Simulation summary

With LDA, we obtain for neutral Nb on the Ga site in Ga$_{3}$Nb$_{2}$Hf$_{3}$ in P6$_{3}$/mcm, no. 193 (supercell of 32 atoms) a mean outward shift of the defect site's first shell of neighbours of 0.005 Å and a largest shift of a host atom of 0.288 Å.
Calculations on the (11-20) CdAu surface in P-6m2, no. 187 (film 7.6 angstroms in thickness) with GGA-PBEsol yield a work function of 4.46 eV.
Calculations on the (10-10) Al$_{3}$Ni$_{2}$Ti surface in P-3m1, no. 164 (film 7.2 angstroms in thickness) with GGA-PBE yield a density of states within about 0.2 eV of the Fermi level of 0.886 states/eV per atom.
Calculations on a sheet of Ga2SeS with GGA-PBE (remark: doubtful) yield an electron affinity of 3.89 eV.
With GGA-PBE, we obtain for Br substituting for S in ZnS in R3m, no. 160 (doped at 1 in 16, biaxially strained by -1% in the (111) plane) (remark: doubtful: it includes the strain energy of another functional's geometry) a substitution energy of 2.12 eV.
When bulk AlAgO2 (Pna21) is measured, the band gap is 2.95 eV (powder). With GGA-PBEsol, we obtain for the (11-20) 2H delafossite AlAgO$_{2}$ surface (film 5.8 angstroms in thickness) a calculated band gap of 1.55 eV.
Calculations on the (100) Sn$_{5}$Li$_{2}$ surface in P4/mbm, no. 127 (film 5.1 angstroms in thickness) with PBE+D3(BJ) yield a work function of 3.71 eV.
With GGA-PBE, we obtain for TiSnSr$_{2}$O$_{6}$ in Fm-3m, no. 225 (remark: doubtful) an electron effective mass of 0.83 m_e.
Calculations on neutral Bi on the Te site in BiCuOTe in P4/nmm, no. 129 (supercell of 32 atoms) with GGA-PBE (remark: doubtful: the average over energy may be far from the value at the Fermi level itself, and can even change the other way) yield a density of states within about 0.4 eV of the Fermi level of 0.171 states/eV per atom.
With LDA, we obtain for a two-dimensional (2D) nanosheet of Ge$_{2}$SbInS$_{5}$ in P3m1, no. 156 (1L) (remark: doubtful: it includes the strain energy of another functional's geometry) a formation energy of -0.43 eV/atom.
In the lab, bulk CdS (P63mc) shows a band gap of 2.4 eV (bulk). Calculations on the (10-10) facet of greenockite (CdS) (film 10.9 angstroms in thickness) with HSE06@PBE yield a calculated smallest direct gap of 2.295 eV.
With PBE+D3(BJ), we obtain for As substituting for Te (site 1 of 6) in Bi$_{3}$SbTe$_{6}$ in Cm, no. 8 (substituted fraction x = 1/18) a substitution energy of 0.87 eV.
Calculations on the (001) orthorhombic CaCl$_{2}$ surface in Pnnm, no. 58 (film 8.2 angstroms in thickness) with GGA-PBEsol yield a surface energy of 0.39 J/m2.
With GGA-PBEsol, we obtain for the (100) Mn$_{2}$Sb surface in P4/nmm, no. 129 (film 7.7 angstroms in thickness) (remark: not the ground state) a mean distance to the nearest neighbour of 2.587 Å, a distance between the film's outermost nuclei of 6.466 Å and a shortest distance between two atoms of 2.560 Å.
With GGA-PBE, we obtain for HfZrSe4 in P21/m a calculated smallest direct gap of 0.373 eV.
Experimentally, ZrN (Fm-3m) has a plasma energy of 8.08 eV (film, Drude-Lorentz fit to a published dielectric function). With GGA-PBEsol, we obtain for ZrN in Immm, no. 71 a density of states within about 0.4 eV of the Fermi level of 0.325 states/eV per atom, a Drude plasma energy (mean over directions) of 8.898 eV and a resistivity times mean free path, ρλ (mean over directions) of 6.619 10⁻¹⁶ Ω m².